Simulation summary

DFT (r2SCAN) run on B20 PtAl finished: density of states within about 0.2 eV of the Fermi energy = 0.159 states/eV per atom
hybrid DFT (HSE06) run on Sn2GeSe6 [C2/m, No. 12], isolated sheet, 1 layer thick finished: theoretical direct band gap = 1.057 eV
HSE06@PBE run on (0001) hexagonal sodium phosphide surface, 4.4 Å thin film (remark: doubtful: the k-mesh, or the interpolation on it, may be too coarse) finished: electron affinity (EA) = 2.0 eV
r2SCAN+D3(BJ) run on (0001) β-silicon nitride surface, 4.4 Å thin film finished: electron affinity (EA) = 4.3 eV [lab value: Si3N4 (amorphous): electron affinity = 2.1 eV]
DFT (PBEsol) run on (11-20) ZrCrCN surface [P3m1, No. 156], 9.1 Å thin film finished: total magnetic moment per atom = 0.1 Bohr magnetons per atom
LAK run on SnGe2SeTe2 [P3m1] finished: electron effective mass m* = 0.22 mₑ
DFT (r2SCAN) run on (0001) quartz-type germania surface, 11.5 Å thin film finished: ionization energy = 8.8 eV
DFT (PBEsol) run on ordered Sn0.125Si0.375Ge0.5 [Amm2, No. 38], substitutional As on the Ge site (AsGe) (next to 4 Si), 1 out of 16 finished: unit-cell edge length a = 4.028 angstrom, lattice parameter b = 8.095 angstrom, c lattice constant = 11.38 angstrom, mean distance between the dopant and its 4 nearest neighbours = 2.517 angstrom, change in cell volume per atom = 0.640 %
DFT (PBEsol) run on (11-20) ordered In0.6Ga0.4P0.6As0.4 surface [R3m, No. 160], 8.2 Å thin film finished: electron affinity (EA) = 4.0 eV
DFT (PBEsol) run on NaScN2I2 [P4/mbm], S substituting for I, 12.5% S finished: density of states within about 0.4 eV of the Fermi energy = 0.424 states/eV per atom
DFT (PBE) run on GeSi2N4 [I-42d, No. 122], neutral H interstitial (H_i), 28 atoms per supercell finished: theoretical largest Eg near the Fermi energy = 2.449 eV, theoretical HOMO-LUMO gap = 0.000 eV
PET-MAD-S 1.6 (machine-learned potential) run on (001) TiSi2O6 surface [C2/c, No. 15], 5.0 Å thin film finished: surface formation energy = 2.1 J m-2
r2SCAN+D3(BJ) run on Hf2TiS6 [C2/m], sheet, 1 layer finished: electron effective mass m* = 0.56 mₑ
DFT (LDA) run on La7RuPdTe2 [Cm, No. 8], neutral Ru-on-La antisite (RuLa) (site 1 of 7), 33 atoms per supercell (remark: doubtful: the average over energy may be far from the value at the Fermi level itself, and can even change the other way) finished: density of states within about 0.4 eV of the Fermi energy = 1.014 states/eV per atom
SevenNet-l3i5 (machine-learned potential) run on Al2Ga4PN5 [P1, No. 1] finished: E_f = -0.6 eV atom⁻¹
DFT (r2SCAN) run on titanium [Fm-3m, No. 225], neutral B interstitial (B_i), 27 atoms per supercell finished: density of states within about 0.4 eV of the Fermi energy = 1.411 states/eV per atom
DFT (r2SCAN) run on Zn2C [Pnnm, No. 58] finished: density of states within about 0.4 eV of the Fermi energy = 0.090 states/eV per atom
DFT (PBEsol) run on Co3Au [Pm-3m, No. 221] finished: theoretical band-gap energy = 0.0 eV
DFT (PBE) run on (110) V2HfSi surface [Fm-3m, No. 225], 8.6 Å thin film (remark: doubtful) finished: electron work function = 2.9 eV
revPBE run on TiWN [P3m1, No. 156] finished: density of states within about 0.2 eV of the Fermi energy = 0.405 states/eV per atom, average vF = 5.393 10⁵ m/s
DFT (PBE) run on galena (lead(II) sulfide), neutral S vacancy (VS), 32-site supercell, μ_Pb at the Pb-rich limit (remark: doubtful) finished: E_f = 0.9 eV
TPSS run on ThSc3As4 [Pm-3m], La substituting for Th, 1 in 4 finished: density of states within about 0.4 eV of the Fermi energy = 0.258 states/eV per atom
hybrid DFT (HSE06) run on strontium magnesium molybdate [I4/m, No. 87] finished: theoretical band-gap energy = 3.6 eV [lab value: band gap = 2.7 eV (powder, diffuse reflectance)]
DFT (r2SCAN) run on CrTiN2 [R-3m, No. 166] finished: density of states within about 0.4 eV of the Fermi energy = 0.258 states/eV per atom, spin polarization near EF = -63.91 %, largest local spin magnetic moment μ_spin = 2.229 μ_B
DFT (PBE) run on PdHf2 [Fm-3m, No. 225], neutral Pd vacancy (VPd), 24-site supercell, μ_Hf at the Hf-rich limit finished: E_f = 2.6 eV
DFT (LDA) run on RhCo2 [P-3m1], (10-10) surface, 11.3 Å film finished: density of states within about 0.2 eV of the Fermi energy = 1.489 states/eV per atom, spin polarization near EF = -36.78 %, largest local spin magnetic moment μ_spin = 1.864 μ_B
DFT (PBE) run on V2Cl [C222], (001) surface, 5.7 Å film finished: surface formation energy = 3.8 J m-2
MACE-MPA-0 (machine-learned potential) run on cubic CuRh2O4 finished: E_f = -0.8 eV atom⁻¹
DFT (PBEsol) run on LiAg7 [Fm-3m], Mg substituting for Ag (next to 12 Ag), 1 in 28 (remark: doubtful: it includes the strain energy of another functional's geometry) finished: substitutional energy = -0.8 eV
DFT (PBEsol) run on (110) disilicon dinitride oxide surface [Cmc2_1, No. 36], 18.8 Å thin film finished: electron affinity (EA) = 3.0 eV
PET-OMat-S (machine-learned potential) run on (11-20) sodium bismuth sulfide surface [R-3m, No. 166], 4.0 Å thin film finished: surface formation energy = 0.2 J m-2
DFT (PBEsol) run on ordered BiSbSe1.5Te1.5 [Cm, No. 8] (remark: doubtful: the gap is so narrow that the bands may be crossed or inverted) finished: theoretical band-gap energy = 0.1 eV